Simulation summary

Compound, Symmetry, System, Method, Mean atomic volume [Å^3/atom], observed
scheelite-type calcium tungstate, -, -2% strain applied along the [001] axis, MACE-MPA-0 (machine-learned potential), 13.6, "unstrained CaWO4 (I41/a): volume 13.04 Å³/atom (298 K, diffraction)"
Mg3MoP4, Pmn21, +1% uniaxial strain along [100], PET-OMAD-S (machine-learned potential), 23.5, -
W3Al, Pm-3n, -, PET-OMAD-S (machine-learned potential), 15.2, -
BaGeO, "R-3m, No. 166", -, r²SCAN, 25.7, -
ZrGe5N8, R-3m, -, LDA, 10.3, -
SnBi3, "Pmm2, No. 25", -, LDA, 31.3, -
TiNbMoGa, "Cmm2, No. 35", -, r²SCAN, 16.1, -
SnGeSi, "P-3m1, No. 164", (0001) plane strained biaxially by +3%, PBEsol, 26.6, -
AgBC4PN3, "R3m, No. 160", -, PBEsol, 20.0, -
SrMg4Sc, F-43m, +1.6% uniaxial strain along [110], PET-OMat-S (machine-learned potential), 27.2, -
InGa3Al2Sb6, "P3m1, No. 156", -, PBEsol, 29.7, -
Cs2PbBr2At2, "I4/mmm, No. 139", at 1.5 GPa, LDA, 41.6, -
AlB2-type zirconium diboride, "P6/mmm, No. 191", -, MS-PBEl, 10.3, volume 10.18 Å³/atom (diffraction)
Ti4Zn, "I4/mmm, No. 139", -, SevenNet-l3i5 (machine-learned potential), 16.7, -
B2 RuAl, Pm-3m, +1% biaxial strain in the (110) plane, PBEsol, 13.3, unstrained RuAl (Pm-3m): volume 13.39 Å³/atom (diffraction)
Sc4TiVNi6, "C2/m, No. 12", at 15 GPa, HISS, 13.4, -
Mg2Zn4S2Te3Se, "C2, No. 5", -, r²SCAN, 25.6, -
B2NP, "Pmn21, No. 31", -, r²SCAN, 8.6, -
Sr2SnO4 (strontium orthostannate), "Cmce, No. 64", at 5 GPa, HSE06, 14.3, -
ordered Rb0.5K0.5CdSb, "P-3m1, No. 164", -, PBEsol, 34.9, -
CrAs2 (chromium diarsenide), "C2/m, No. 12", +1.5% strain applied along the [001] axis, PET-OMat-S (machine-learned potential), 15.5, -
Mo3Si2, "P4/mbm, No. 127", -, HSE06, 14.0, -
Nb2MoO8, "Cm, No. 8", -, mBEEF, 14.1, -
ordered GaP0.75As0.25, "P3m1, No. 156", (11-20) plane strained biaxially by -0.5%, PBEsol, 20.6, -
InYAl, "P63/mmc, No. 194", -, MACE-MPA-0 (machine-learned potential), 23.6, -
SrPb2Bi, "P4/mmm, No. 123", (110) plane strained biaxially by +0.8%, HSE06, 32.1, -
Ti4ZnCoN2, Amm2, -, WC, 11.8, -
HfTi2C3, "P-3m1, No. 164", -, PBEsol, 12.8, -
CsMgAgO2, Cmme, -, r²SCAN+D3(BJ), 18.9, -
MgZrRuRh, "P4mm, No. 99", -, PET-OMat-S (machine-learned potential), 16.5, -
Au2CuSbSe4, "I-42m, No. 121", -, HSE06, 25.6, -
Mg3NCl2I, "Pm, No. 6", -, LDA, 22.5, -